Q: What does BEEF-vdW give for monoclinic RhPt5 (C2/m, no. 12)?
A: The enthalpy of formation is 0.00 eV/atom.

Q: What does PBEsol on HSE06 bands + spin-orbit coupling give for orthorhombic ordered YSc0.5In0.5N2 (Cmmm, no. 65) (-2% strain applied along the [010] axis)?
A: The directionally averaged electron mobility at 300 K is 243.4 cm²/Vs, the μn (∥ stress, 300 K) is 101.8 cm²/Vs, the average electron mobility perpendicular to the stress at 300 K is 314.2 cm²/Vs, the isotropically averaged hole mobility (T = 300 K) is 66.58 cm²/Vs, the μp (∥ stress, 300 K) is 124.5 cm²/Vs and the mean hole mobility transverse to the applied stress at 300 K is 37.63 cm²/Vs.

Task: estimate the PBEsol+D3 result for tetragonal BeMgZn2S4 (P-42m, no. 111).
Answer: me* 0.22 m₀

Task: estimate the LDA result for CsNaMg2As2 (P4mm).
Answer: average volume per atom 27.2 Å³ per atom

Task: estimate the PBEsol result for monoclinic Ca2Mg2PAsI2 (P2/m, no. 10).
Answer: average distance from Ca to its 3 nearest neighbors 2.848 angstrom and average distance from Mg to its 3 nearest neighbors 2.625 angstrom

Q: What does HSE06 give for NbW5 (P-3m1)?
A: The near-Fermi-level density of states (DOS, window half-width ≈ 0.2 eV) is 0.270 states/eV per atom, the Voigt–Reuss–Hill shear modulus is 147.3 GPa, the E_Hill is 380.5 GPa, the c11 is 491.3 GPa, the c12 is 207.5 GPa and the c13 is 214.1 GPa.

Q: What does vdW-DF-cx give for wolframite-type ScTaO4 (P2/c) (-3% uniaxial strain along [010], other dimensions held)?
A: The elastic strain energy is 7.840 meV per atom and the σ_uniaxial (tensile > 0) is -7.218 GPa.

Q: What does PBEsol give for CuPt-type GaAs0.5Sb0.5?
A: The near-Fermi-level density of states (DOS, window half-width ≈ 0.2 eV) is 0.029 states/eV per atom.

Q: What does r2SCAN+SOC give for monoclinic Cs2Cd2SPo2 (C2/m, no. 12) (+2% strain applied along the [001] axis)?
A: The calculated Eg^dir is 0.917 eV.

Q: What does r2SCAN give for trigonal InGa2P3 (P3m1, no. 156)?
A: The lattice parameter a is 3.957 angstrom, the c lattice constant is 9.741 angstrom, the crystal density is 4.364 g/cm^3, the average nearest-neighbor distance is 2.386 angstrom, the min. Ga–1NN distance is 2.349 angstrom and the maximum first-shell Ga–neighbour separation r_max is 2.406 angstrom.

Task: estimate the r2SCAN result for monoclinic ordered Sn0.2Ge0.8Se0.4Te0.6 (Cm, no. 8).
Answer: average volume per atom 27.4 Å³ per atom

Task: estimate the r2SCAN+rVV10 result for cubic TiNiCuAl (F-43m, no. 216) ((001) in-plane biaxial strain of +1%).
Answer: calculated E_gap 0.00 eV

Task: estimate the LDA result for Cu2HgTiSe2Te2 (Fmm2).
Answer: near-Fermi-level density of states (DOS, window half-width ≈ 0.2 eV) 0.107 states/eV per atom

Measurements on unstrained Ta (Im-3m) find a volume of 18.06 Å³/atom (diffraction).
Task: estimate the r2SCAN result for cubic Ta (Im-3m, no. 229) (-1% strain applied along the [001] axis).
Answer: average volume per atom 18.0 Å³ per atom

Task: estimate the PBEsol result for trigonal MgTlO6Cl (P312, no. 149).
Answer: c33 174.8 GPa, c44 13.36 GPa, isotropic Poisson ratio (VRH) 0.375, longitudinal sound velocity vl (polycrystalline) 5.070 km s⁻¹, transverse elastic wave velocity in the polycrystal 2.265 km s⁻¹ and Debye temperature from elastic constants 342.7 K

Q: What does r2SCAN give for rhombohedral V3Mo2 (R-3m, no. 166) (under an applied pressure of 6 GPa)?
A: The near-Fermi-level density of states (DOS, window half-width ≈ 0.2 eV) is 0.782 states/eV per atom.

Q: What does HSE06 give for CaZnO2 (R-3m) (on the lattice of SrZnO2)?
A: The calculated Eg^dir is 4.081 eV.

Task: estimate the TPSSh result for stranskiite (CuZn2As2O8).
Answer: calculated E_gap 2.50 eV

Q: What does PBEsol give for cubic W3Ge (Pm-3n, no. 223)?
A: The near-Fermi-level density of states (DOS, window half-width ≈ 0.2 eV) is 0.466 states/eV per atom.

Experimentally, unstrained In2O3 (cubic bixbyite, Ia-3) has a highest zone-centre phonon of 636.2 cm⁻¹ (single crystal, 10 K, Raman spectroscopy).
Task: estimate the PBEsol result for Rh2O3(II)-type In2O3 ((010) in-plane biaxial strain of +1.5%) (remark: without LO-TO splitting).
Answer: highest Γ-point phonon frequency 580 1/cm

Task: estimate the PET-OMAD-S (machine-learned potential) result for cubic Sr5Mg3Ge4 (P-43m, no. 215).
Answer: K0 33 GPa

Task: estimate the PBEsol result for cubic Na3LuO3 (Pm-3m, no. 221).
Answer: average volume per atom 13.7 Å³ per atom

Task: estimate the PBEsol result for Li2NbAsO6 (R-3).
Answer: me* 0.77 m₀

Q: What does LDA give for orthorhombic ordered SbP0.5As1.5Ga (Pmm2, no. 25)?
A: The wavenumber of the lowest-lying optical phonon at the Brillouin zone centre (negative if imaginary) is -73.53 1/cm.

Task: estimate the PBEsol result for FeN4 (P-1).
Answer: net magnetic moment μ 0.02 μB/atom

Q: What does LDA (VWN) give for HfZrTiSe6 (P312) (at 2 GPa)?
A: The near-Fermi-level density of states (DOS, window half-width ≈ 0.2 eV) is 0.206 states/eV per atom.

Task: estimate the SOGGA result for rhombohedral ordered In0.8Ga0.2As0.6Sb0.4 (R3m, no. 160) ((11-20) in-plane biaxial strain of +1.5%).
Answer: wavenumber of the lowest-lying optical phonon at the Brillouin zone centre (negative if imaginary) 26.50 1/cm

Experiment gives unstrained MgMoO4 (C2/m) a volume of 13.23 Å³/atom (293 K, diffraction).
Task: estimate the PET-OMat-S (machine-learned potential) result for wolframite-type MgMoO4 ((001) in-plane biaxial strain of -2.4%).
Answer: average volume per atom 10.9 Å³ per atom

Q: What does HSE06 give for monoclinic CaBiS3 (C2/m, no. 12)?
A: The calculated Eg^dir is 2.196 eV.

Task: estimate the rVV10 result for Ba2TlVO6 (I4/m).
Answer: enthalpy of formation -2.39 eV/atom

Q: What does r2SCAN give for hexagonal HfMnGe (P-62m, no. 189) (remark: doubtful: two programs disagree under PBEsol)?
A: The net magnetic moment μ is 0.94 μB/atom.

Task: estimate the AK13 result for SrAgSCl (P4/nmm) (+2.4% uniaxial strain along [001]).
Answer: mean electronic dielectric constant ε∞ 4.361 and orientationally averaged refractive index in the long-wavelength limit 2.088